Volume: calculated and measured

### CsAu3Ga2 (Pnma)
| source | value | notes |
|---|---|---|
| r2SCAN | 22.92 Å³/atom | calculated |
| experiment | 22.58 Å³/atom | 293 K, diffraction |

### C4H6S3 (P21/c)
| source | value | notes |
|---|---|---|
| r²SCAN+rVV10 | 11.89 Å³/atom | calculated |
| experiment | 12.31 Å³/atom | 150 K, diffraction |

### LiBa4W2N7 (P2/c)
| source | value | notes |
|---|---|---|
| r²SCAN+rVV10 | 18.24 Å³/atom | calculated |
| r2SCAN | 18.55 Å³/atom | calculated |
| experiment | 18.39 Å³/atom | diffraction |

### Pu5Pt3 (P63/mcm)
| source | value | notes |
|---|---|---|
| r2SCAN | 24.24 Å³/atom | calculated |
| experiment | 23.74 Å³/atom | diffraction |

### Mn6(PO4)4·H2O (Cc)
| source | value | notes |
|---|---|---|
| r²SCAN+U | 11.47 Å³/atom | calculated |
| experiment | 11.39 Å³/atom | diffraction |

### Tm2Cu2O5 (Pna21)
| source | value | notes |
|---|---|---|
| r²SCAN+U | 12.53 Å³/atom | calculated |
| r2SCAN | 12.52 Å³/atom | calculated |
| experiment | 12.75 Å³/atom | diffraction |

### C8H10MnN12 (P-1)
| source | value | notes |
|---|---|---|
| r²SCAN+rVV10 | 9.98 Å³/atom | calculated |
| experiment | 10.41 Å³/atom | 100 K, diffraction |

### CoPtF6 (R-3)
| source | value | notes |
|---|---|---|
| HSE06 | 13.02 Å³/atom | calculated |
| PBEsol | 12.35 Å³/atom | calculated |
| PBEsol+U | 12.3 Å³/atom | calculated |
| r2SCAN | 12.26 Å³/atom | calculated |
| PBE | 13.2 Å³/atom | calculated |
| experiment | 12.46 Å³/atom | diffraction |

### CaCN2 (R-3m)
| source | value | notes |
|---|---|---|
| rSCAN | 14.4 Å³/atom | calculated |
| PBEsol | 14.26 Å³/atom | calculated |
| r2SCAN | 14.54 Å³/atom | calculated |
| PBE | 14.86 Å³/atom | calculated |
| HSE06 | 14.6 Å³/atom | calculated |
| experiment | 14.54 Å³/atom | diffraction |

### C6H14Cl3N2NaO8 (P-1)
| source | value | notes |
|---|---|---|
| r²SCAN+rVV10 | 10.4 Å³/atom | calculated |
| experiment | 10.90 Å³/atom | 200 K, diffraction |

### C6H7NO2S (Pc)
| source | value | notes |
|---|---|---|
| r²SCAN+rVV10 | 9.55 Å³/atom | calculated |
| experiment | 10.37 Å³/atom | 295 K, diffraction |

### froodite (PdBi2)
| source | value | notes |
|---|---|---|
| PET-OMAD-S (machine-learned potential) | 24.77 Å³/atom | calculated |
| PBE | 26.17 Å³/atom | calculated |
| PBEsol | 24.81 Å³/atom | calculated |
| r²SCAN+rVV10 | 25.11 Å³/atom | calculated |
| r2SCAN | 25.67 Å³/atom | calculated |
| experiment | 24.95 Å³/atom | diffraction |

### Sr3Ge2P4 (P21/c)
| source | value | notes |
|---|---|---|
| r²SCAN+rVV10 | 25.17 Å³/atom | calculated |
| experiment | 25.29 Å³/atom | diffraction |

### C6H12O12·2H2O (P-1)
| source | value | notes |
|---|---|---|
| r²SCAN+D3(BJ) | 7.236 Å³/atom | calculated |
| MACE-MPA-0+D3(BJ) (machine-learned potential) | 7.869 Å³/atom | calculated |
| r²SCAN+rVV10 | 7.15 Å³/atom | calculated |
| PET-OMAD-S+D3(BJ) (machine-learned potential) | 6.923 Å³/atom | calculated |
| PET-MAD-S 1.6+D3(BJ) (machine-learned potential) | 7.22 Å³/atom | calculated |
| experiment | 7.50 Å³/atom | 295 K, diffraction |

### CaTeO3 (P21)
| source | value | notes |
|---|---|---|
| r2SCAN | 17.18 Å³/atom | calculated |
| r²SCAN+rVV10 | 16.56 Å³/atom | calculated |
| HSE06 | 17.68 Å³/atom | calculated |
| experiment | 17.48 Å³/atom | diffraction |

### CsEr2Cu3S5 (Cmcm)
| source | value | notes |
|---|---|---|
| HSEsol | 20.19 Å³/atom | calculated |
| r2SCAN | 20.78 Å³/atom | calculated |
| experiment | 21.11 Å³/atom | diffraction |